DFT results

Cd4TeSeS2 [I-42m] by Boltzmann equation in r2SCAN -> share of the lattice thermal conductivity that is tunnelling between modes at 300 K by the Boltzmann equation in r2SCAN 1.58 %, ratio of the best direction's lattice thermal conductivity to the worst's at 300 K by the Boltzmann equation in r2SCAN 1.08, lattice thermal conductivity in its worst direction at 300 K by the Boltzmann equation in r2SCAN 4.95 W/(m K), mean width of the phonons, as a share of their frequency, in r2SCAN at 300 K 2.0 %, mean lattice thermal conductivity at 300 K by the Boltzmann equation in r2SCAN 5.22 W/(m K)
CaIn [I4/mmm] by DFT (r2SCAN) -> phonon-limited resistivity at 300 K 25 μΩ cm
Ruddlesden–Popper Sr4Ti3O10 by hybrid DFT (HSE06) -> calculated band gap 3.4 eV; vs measured: Sr4Ti3O10 (I4/mmm): band gap 3.39 eV (film, 49.3 nm, in the basal plane, ellipsometry and reflectivity)
inverse spinel nickel ferrite [Imma] by Boltzmann equation in r2SCAN+U (remark: without scattering by spins) -> ratio of the best direction's lattice thermal conductivity to the worst's at 300 K by the Boltzmann equation in r2SCAN+U 1.08, lattice thermal conductivity in its worst direction at 300 K by the Boltzmann equation in r2SCAN+U 27.79 W/(m K), mean lattice thermal conductivity in r2SCAN+U at 300 K 29.09 W/(m K); vs measured: NiFe2O4 (Fd-3m): thermal conductivity 12.3 W/(m K) (polycrystal, 93.3% dense, 300 K, laser flash diffusivity)
Sc7Ni2S2 [Imm2] by DFT (r2SCAN) -> bulk modulus 88 GPa
FeTa4S8 [P63/mmc] by r2SCAN+rVV10 -> formation energy -1.2 eV per atom
Pd5ZnSe [P4/mmm] by r2SCAN, from the Fermi surface -> mean plasma frequency 2.97 eV
Zr5AlSn2 [I4/mcm], (100) surface by DFT-PBEsol -> surface energy 1.8 J/m²
Pd2Tl [Pnma] by DFT (r2SCAN) -> density 13.30 g/cm³, energy above competing phases 21 meV/atom, cohesive energy 3.67 eV/atom, states at Fermi level 0.42 per eV per atom
ScNi2Al [Fm-3m] by revTPSS -> volume 13 Å³ per atom
tetragonal lanthanum vanadate [I41/amd] by DFT (r2SCAN) (remark: without LO-TO splitting) -> highest zone-center phonon 884 cm⁻¹; vs measured: LaVO4 (monazite, P21/c): highest zone-centre phonon 881 cm⁻¹ (infrared)
CaAgGa6(112) surface [P4/mmm] by DFT (r2SCAN) -> work function 4.2 eV
hexagonal InGaO3 by DFT (r2SCAN) -> lattice thermal conductivity in its best direction at 300 K by the Boltzmann equation in r2SCAN 23.91 W/(m K)
LiMgBN2 [I-4m2] by r2SCANh -> calculated least direct gap 4.57 eV, density 1.86 g/cm³, energy above competing phases -16 meV/atom; vs measured: LiMgBN2 (tetragonal): density 1.81 g/cm³ (X-ray density)
CaHf4N6 [Cmcm] by PBE0, of the electrons alone, at long wavelengths -> birefringence 0.227, refractive index 2.715
CaGa2Si2O8 [P-1], gap: HSE06, wavelength: 589, thickness: 500 by r2SCAN+rVV10 with independent particles and HSE06's gap, at long wavelengths -> long-wave refractive index by independent particles 1.62, long-wave birefringence by independent particles 0.026